DFT results

1. ordered Mg₀.₂₅Cd₀.₂₅Zn₀.₅S (I-42m, no. 121): HSE06 theoretical minimum direct band gap 3.22 eV, bandgap calculated with spin–orbit coupling (SOC) 3.19 eV
2. Hg₃In₂Te₆ (C2, no. 5): HSE06 theoretical minimum direct band gap 0.95 eV, bandgap calculated with spin–orbit coupling (SOC) 0.66 eV [measured: Hg3In2Te6 (defect zincblende, F-43m): band gap 0.73 eV (single crystal, direct)]
3. wurtzite-derived magnesium germanium nitride: HSE06 theoretical minimum direct band gap 4.18 eV, ρ_calc 4.43 g cm⁻³ [measured: density 4.41 g/cm³ (X-ray density, X-ray powder diffraction); MgGeN2 (Pna21): band gap 4.28 eV (film, optical transmittance)]
4. Al₄GeO₈ (C2/m, no. 12): HSE06 theoretical minimum direct band gap 5.99 eV